double perovskite Ba2TmRuO6 | r²SCAN | volume: 14 Å³ per atom
Li3AgNp2S6 (space group C2/m) | r²SCAN | volume: 20 Å³ per atom
ordered Mg0.5Hg0.5Se (space group C2/m) | r²SCAN+rVV10 | volume: 24 Å³ per atom
Y4Rh7Si6 (space group Im-3m) | r²SCAN | volume: 17 Å³ per atom
Ca2Mg3Pt2 (space group C2/m) | r²SCAN | volume: 22 Å³ per atom
Fe10OF19 (space group Amm2) | r²SCAN+U | volume: 12 Å³ per atom
LiHgOCl (space group Pmma) | r²SCAN+rVV10 | volume: 18 Å³ per atom
Zr3In3Al2 (space group P-62m) | r²SCAN | volume: 21 Å³ per atom
Tl3Ca2PaSe6 (space group C2/m) | r²SCAN+rVV10 | volume: 29 Å³ per atom
CoVBr6 (space group C2/m) | r²SCAN+U+rVV10 | volume: 28 Å³ per atom
Cs3VO(CO3)(O2)2 (space group Cm) | r²SCAN | volume: 19 Å³ per atom; vs experiment: volume = 18.91 Å³/atom (296 K, diffraction)
Y4ZnSeS2 (space group P2/m) | r²SCAN | volume: 23 Å³ per atom
Sc4RuCu2In (space group R-3m) | r²SCAN | volume: 18 Å³ per atom
V2MoMn3B4 (space group Amm2) | r²SCAN | volume: 10 Å³ per atom
Ag2ZrIn (space group Fm-3m) | r²SCAN | volume: 19 Å³ per atom
NaAmS2 (space group R-3m) | r²SCAN | volume: 24 Å³ per atom